1. perovskite PbZrO3, stress-free, space group R3c, pseudocubic axes a ≤ b ≤ c: GGA-PBEsol lattice constant a 4.143 Å, lattice constant b 4.144 Å, lattice constant c 4.144 Å, volume per formula unit 71.15 Å³
2. the 180° domain wall on (010) in polar orthorhombic (Pca21) Hf0.944Ce0.056O2, with the tetragonal pattern kept and the polar layers in register, one random arrangement of 216 sites: r2SCAN+rVV10 lattice constant a (of a single domain) 5.249 Å, lattice constant b (of a single domain) 5.044 Å, lattice constant c (of a single domain) 5.069 Å
3. (Gd, F) co-doped anatase TiO2 (1 Gd_Ti + 1 F_O in 8 f.u.), energetically most favorable arrangement found, no external stress, Cm space group, axes of the anatase parent cell with a ≤ b: r2SCAN+rVV10 (remark: not checked against measurements) lattice constant a 3.772 Å, lattice constant b 3.806 Å, lattice constant c 10.113 Å, volume per formula unit 36.30 Å³, largest deviation of a cell angle from 90° 1.0 degrees
4. Sc-doped rocksalt GaN with 4.17% of the cation sites substituted, fully relaxed, single Ga46Sc2N48 SQS: r²SCAN lattice constant a 4.232 Å
5. wz-Al0.75Sc0.25N with a cation-site B concentration of 8.33%, (0001) film, -3% epitaxial strain, one Al32Sc12B4N48 SQS supercell: r²SCAN (remark: not checked against measurements) lattice constant a 3.114 Å, lattice constant c 5.103 Å
6. rock salt Ga0.75Sc0.25N with Al on 50% of the cation sites, stress-free, one quasi-random Al24Sc12Ga12N48 cell: r²SCAN lattice constant a 4.218 Å
7. zinc blende AlN with Lu on 25% of the cation sites, stress-free, one quasi-random Al36Lu12N48 cell: LDA (remark: not checked against measurements) lattice constant a 4.513 Å
8. KNb4O5F in P4/mmm: r²SCAN lattice constant a 4.162 Å, lattice constant c 8.375 Å; vs experiment: a = 4.155, c = 8.377 Å (diffraction)
9. rutile-structured TiO2 with Ti-site Te substitution (2 in 8 f.u.), stress-free monoclinic Cm structure, one SQS configuration, indexed on the ideal rutile cell with a ≤ b: LDA (remark: not checked against measurements) lattice constant a 4.640 Å, lattice constant b 4.640 Å, lattice constant c 3.050 Å, volume per formula unit 32.83 Å³, largest deviation of a cell angle from 90° 0.1 degrees
10. wz-AlN with a cation-site Y concentration of 33.3%, (0001) film, -2% epitaxial strain, one Al32Y16N48 SQS supercell: GGA-PBEsol (remark: not checked against measurements) lattice constant a 3.283 Å, lattice constant c 5.270 Å
11. wz-GaN, (0001)-oriented film, +1% biaxial strain: r²SCAN (remark: not checked against measurements) lattice constant a 3.216 Å, lattice constant c 5.160 Å
12. cubic BAs in F-43m: GGA-PBEsol lattice constant a 4.778 Å; vs experiment: a = 4.777 Å
13. Ruddlesden-Popper Sr4Ti3O10 with 1 Ti replaced by Zr per 2 formula units, stress-free C2/m crystal, undistorted RP cell directions, a no longer than b: GGA-PBEsol (remark: not checked against measurements) lattice constant a 3.908 Å, lattice constant b 3.908 Å, lattice constant c 28.330 Å, volume per formula unit 216.33 Å³, mean bond angle at the anions that join octahedra 172.5 degrees
14. orthorhombic NiSi in Pnma: GGA-PBEsol lattice constant a 5.1007 Å, lattice constant b 3.3578 Å, lattice constant c 5.5126 Å; vs experiment: a = 5.182, b = 3.334, c = 5.619 Å (powder X-ray diffraction, on the paper's own axes)
15. polar orthorhombic (Pca21) Hf0.5Zr0.5O2 with Al on 6.25% of the cation sites and compensating vacancies on 1.56% of the O sites, (111) film at 0% biaxial strain, one quasi-random Hf15Zr15Al2O63 cell: GGA-PBEsol (remark: not checked against measurements) lattice constant a 5.233 Å, lattice constant b 5.017 Å, lattice constant c 5.036 Å
16. wz-AlN with a cation-site Ga concentration of 50%, fully relaxed, single Al24Ga24N48 SQS: r2SCAN+rVV10 lattice constant a 3.138 Å, lattice constant c 5.082 Å